BaSn2Bi in P4/mmm / r2SCAN+rVV10 / formation energy -0.45 eV/atom
BaCa3N2F2 in P2/c / HSE / formation energy -1.96 eV/atom
BeGaAlO4 in Imma / r²SCAN / formation energy -2.70 eV/atom
CsGe2Ta8Te8 in P422 / r2SCAN+rVV10 / formation energy -0.51 eV/atom
Ba9Sb2Te6 in R-3 / r2SCAN+rVV10 / formation energy -1.81 eV/atom
CsKHf4Sb4ON in P4/mmm / r²SCAN / formation energy -1.21 eV/atom
LaAcN2 in Pna2_1 / r2SCAN+rVV10 / formation energy -1.43 eV/atom
BaGeSi3O9 in P-6c2 / r²SCAN / formation energy -2.87 eV/atom
Be4ThN4 in I4_1/amd / r²SCAN / formation energy -1.33 eV/atom
Pd3PtAl3Ge in R3 / r²SCAN / formation energy -0.82 eV/atom
SiSe2 in P2_1/c / HSE06+D3 / formation energy -0.50 eV/atom; vs experimental value: SiSe2 (Ibam): formation enthalpy = -180 kJ/mol (298 K, thermochemical tables)
SrBeF4 in I41/amd / r²SCAN / formation energy -3.91 eV/atom
Ni2Rh3Pt10Ag3 in P-3m1 / r²SCAN / formation energy 0.00 eV/atom
Cu4HfTe4 in I-42m / r2SCAN+rVV10 / formation energy -0.33 eV/atom
Tb6Mg23 in Fm-3m / BEEF-vdW / formation energy -0.05 eV/atom
Fe3NiP3 in Pnma / r²SCAN / formation energy -0.37 eV/atom